Benchmark for Rb3V5O14 (P31m)

Volume
- calculated, r2SCANh: 15.75 Å³/atom
- calculated, r²SCAN: 15.85 Å³/atom
- calculated, r2SCAN+U: 15.86 Å³/atom
- calculated, r2SCAN+rVV10: 15.2 Å³/atom
- measured: 15.76 Å³/atom (296 K, diffraction)
- measured: 15.78 Å³/atom (293 K, diffraction)